DFT results

Within r²SCAN, B substituting for Ga in In3GaAs4 (Amm2) (1 in 4) is found to have an a-axis length of 4.198 Å, a unit cell dimension b of 16.75 Å, a cell length c of 11.95 Å, an average distance from the dopant site to its 4 nearest neighbors of 2.194 Å and a relative change in mean atomic volume of -2.685 %.
Within r²SCAN, Rh_Co in Hf3Co (Cmcm) (25% Rh) is found to have an a-axis length of 3.251 Å, a unit cell dimension b of 10.87 Å, a cell length c of 8.791 Å, an average distance from the dopant site to its 6 nearest neighbors of 2.656 Å and a relative change in mean atomic volume of 1.566 %.
V substituting for W in WMoS4 (Amm2) (16.7% V) was studied in r2SCAN+D3(BJ), where its a-axis length equals 3.183 Å, its unit cell dimension b equals 12.33 Å, its cell length c equals 5.492 Å, its average distance from the dopant site to its 6 nearest neighbors equals 2.349 Å and its relative change in mean atomic volume equals -1.326 %.
Within r²SCAN, Ti5NbCo6 (Immm) is found to have an a-axis length of 4.046 Å, a unit cell dimension b of 6.533 Å, a cell length c of 11.73 Å, a volumetric mass density of 7.346 g/cc, an average nearest-neighbor distance of 2.496 Å and a smallest interatomic separation of 2.445 Å.
Cd_Au in Hf3Au2Al (Fd-3m) (1 in 8) was studied in r²SCAN, where its a-axis length equals 12.27 Å, its average distance from the dopant site to its 12 nearest neighbors equals 2.916 Å and its relative change in mean atomic volume equals 0.769 %.
Cd substituting for In (site 2 of 2) in In3Al3B2N8 (Cmm2) (1 in 6) was studied in r²SCAN, where its a-axis length equals 6.262 Å, its unit cell dimension b equals 6.305 Å, its cell length c equals 8.732 Å, its average distance from the dopant site to its 4 nearest neighbors equals 2.146 Å and its relative change in mean atomic volume equals -0.006 %.
Within r²SCAN, Ba3In2O6 (I4/mmm) is found to have an a-axis length of 4.207 Å and a cell length c of 21.65 Å. Experimentally, it has a = 4.187, c = 21.704 Å (diffraction).
Within PBEsol, Pt_Ni (13-fold site) in Ni6Ge2Si (P-62m) (1 in 18) is found to have an a-axis length of 6.186 Å, a cell length c of 3.155 Å, an average distance from the dopant site to its 13 nearest neighbors of 2.715 Å and a relative change in mean atomic volume of 3.162 %.
A (11-20) film of Mg2PbS3 (about 8 Å thick (on the ordered crystal's own axes)) was studied in PBEsol, where its a-axis length equals 6.597 Å, its unit cell dimension b equals 9.580 Å, its average nearest-neighbor distance equals 2.505 Å and its out-of-plane distance between the outermost atoms equals 6.141 Å.
Within r²SCAN, Ge_P in rock salt InP (1 in 16) is found to have an a-axis length of 5.510 Å, an average distance from the dopant site to its 6 nearest neighbors of 2.840 Å and a relative change in mean atomic volume of 0.953 %.
Within r²SCAN, V5MoSi2 (P-4m2) is found to have an a-axis length of 4.702 Å and a cell length c of 4.731 Å.
Within r²SCAN, Ga_Sn in Mg2SnSiP4 (I-4) (1 in 8) is found to have an a-axis length of 5.792 Å, a cell length c of 10.84 Å, an average distance from the dopant site to its 4 nearest neighbors of 2.378 Å and a relative change in mean atomic volume of -0.696 %.
Nb2Pt3S6Se4 (P3m1) was studied in r2SCAN+rVV10, where its a-axis length equals 3.539 Å and its cell length c equals 28.22 Å.
Au2Cu2SnBi (I4mm) was studied in r²SCAN, where its a-axis length equals 4.242 Å and its cell length c equals 12.78 Å.
Within PBEsol, Gd4RhIn (F-43m) is found to have an a-axis length of 13.56 Å. When it is measured, a = 13.707 Å (X-ray diffraction).
YPdAl5 (P4/mmm) was studied in r²SCAN, where its a-axis length equals 4.305 Å and its cell length c equals 6.876 Å.
ZrV3Mo2N6 (P3m1) was studied in r²SCAN, where its a-axis length equals 2.842 Å and its cell length c equals 16.55 Å.
Within r2SCAN+rVV10, Sn_Mn in MnPS3 (C2/m) (1 in 6) is found to have an a-axis length of 6.120 Å, a unit cell dimension b of 10.62 Å, a cell length c of 6.809 Å, an average distance from the dopant site to its 6 nearest neighbors of 2.847 Å and a relative change in mean atomic volume of 3.771 %.
Within r²SCAN, LaY4Cu5 (P4/mmm) is found to have an a-axis length of 3.496 Å and a cell length c of 17.52 Å.
In_Sb in Ba6PtSb2 (P31m) (1 in 6) was studied in r²SCAN, where its a-axis length equals 9.122 Å, its cell length c equals 5.011 Å, its average distance from the dopant site to its 9 nearest neighbors equals 3.652 Å and its relative change in mean atomic volume equals 0.466 %.
Cl_O (next to 1 Cr) in CrIn2SbO8 (Cmmm) (1 in 16) was studied in r²SCAN, where its a-axis length equals 6.858 Å, its unit cell dimension b equals 6.785 Å, its cell length c equals 6.293 Å, its mean distance between the dopant and the closest atom equals 2.265 Å and its relative change in mean atomic volume equals 4.674 %.
Within r²SCAN, N_O in La3BiO (R-3m) (1 in 9) is found to have an a-axis length of 7.171 Å, a cell length c of 8.811 Å, an average distance from the dopant site to its 6 nearest neighbors of 2.521 Å and a relative change in mean atomic volume of 0.245 %.
Within r²SCAN, Li_Zn in MgSc4ZnO8 (R3m) (1 in 4) is found to have an a-axis length of 6.215 Å, a cell length c of 14.86 Å, an average distance from the dopant site to its 4 nearest neighbors of 2.095 Å and a relative change in mean atomic volume of 0.274 %.
Within PBEsol, Hg_Li in LiNbO3-type LiUO3 (1 in 8) is found to have an a-axis length of 5.440 Å, a cell length c of 15.12 Å, an average distance from the dopant site to its 3 nearest neighbors of 2.544 Å and a relative change in mean atomic volume of 2.691 %.